PW91 run on HgSO4 in #31, constrained to the CdSO4 lattice finished: calculated E_gap = 1.70 eV [experiment: unstrained HgSO4 (Pmn21): band gap = 4.13 eV (298 K, UV-Vis-NIR transmittance)]
DFT (LDA) run on Zr2HfCN2 in #12 finished: calculated E_gap = 0.00 eV
hybrid DFT (HSE06) run on AlYO3 in #160 finished: calculated E_gap = 5.61 eV
HSE06@PBE run on rocksalt BaSe in #225 finished: calculated E_gap = 2.71 eV [experiment: band gap = 3.7 eV]
DFT (r2SCAN) run on Ti2Mg3O7 in #36 finished: calculated E_gap = 3.36 eV
DFT (PBE) run on La3TiAl2O9 in P4/mmm, +2% biaxial strain in the (001) plane finished: calculated E_gap = 0.00 eV
PBE0@PBE run on GaAl3O6 in R-3, -3% uniaxial strain along [0001] finished: calculated E_gap = 7.46 eV [experiment: GaAl3O6 (alloy, R-3c): band gap = 7.88 eV (film, XPS energy-loss onset)]
GW (G₀W₀@LDA) run on t-ZrO2 finished: calculated E_gap = 5.73 eV [experiment: band gap = 5.8 eV (tetragonal)]
hybrid DFT (HSE06) run on zinc-blende CdS in F-43m, -3% biaxial strain in the (001) plane finished: calculated E_gap = 2.16 eV [experiment: unstrained CdS (sphalerite, F-43m): band gap = 2.42 eV (298 K)]
r²SCAN+D3(BJ) run on GeSi3O8 in #12 finished: calculated E_gap = 4.33 eV
DFT (PBEsol) run on ZnBeTe2 in #156 finished: calculated E_gap = 1.64 eV
DFT (r2SCAN) run on TiZrSr2O6 in #225 finished: calculated E_gap = 2.85 eV